With DFT-r2SCAN, we obtain for europium tin titanium oxide (Eu2SnTiO6) [#123] a maximum spin magnetic moment on a single atom of 6.498 μ_B.
Calculations on intermetallic Li2CdSnPb2 [#160] with DFT (LDA) (remark: doubtful: it includes the strain energy of another functional's geometry) yield a formation energy from the elements of -0.18 eV/atom.
Calculations on tungsten iron boride (WFe2B3) [#38] with DFT (LDA) yield a N(E) within ~0.4 eV of EF of 0.754 states/eV per atom, a spin polarization near the Fermi level of -30.50 % and a maximum spin magnetic moment on a single atom of 1.323 μ_B.
With DFT-PBEsol, we obtain for HfVO4 [Pc] (-0.75% biaxial strain in the (010) plane) an atomic volume of 10.4 Å³/atom.
With DFT-PBEsol, we obtain for yttrium titanium germanide (YTiGe) [#129] ((001) in-plane biaxial strain of +1.2%) an atomic volume of 20.7 Å³/atom. As measured, unstrained YTiGe (P4/nmm) has a volume of 20.85 Å³/atom (diffraction).
With MACE-MPA-0 (machine-learned potential), we obtain for PtNiAl3 [P3m1] (+3% biaxial strain in the (0001) plane, other dimensions held) an energy relative to the unstrained structure of 24.79 meV/atom and an avg. in-plane stress (+ = tension) of 8.109 GPa.
Calculations on intermetallic MgLuIn3Tl3 [#115] with PET-OMat-S (machine-learned potential) yield a formation energy from the elements of -0.11 eV/atom.
Calculations on ordered Sn0.5Ge0.125Si0.375 [#25] ((010) in-plane biaxial strain of -1.2%) with DFT-PBE yield an atomic volume of 27.9 Å³/atom.
With DFT-PBE, we obtain for potassium lead oxide (K2PbO3) [#63] (remark: doubtful) a hole effective mass (harmonic mean over directions) of 2.148 mₑ.
With MACE-MPA-0 (machine-learned potential), we obtain for monoclinic Ag2Te an atomic volume of 23.5 Å³/atom. When it is measured, the volume is 22.56 Å³/atom (297 K, diffraction).
With DFT-PBEsol, we obtain for SiGe3 [P-6m2] (+1% uniaxial strain along [1-100]) (remark: without LO-TO splitting) an ω_max(Γ) of 450 cm⁻¹.
Calculations on intermetallic FeGa3 [#136] with DFT-PBEsol (remark: doubtful) yield an electron effective mass of 0.95 mₑ.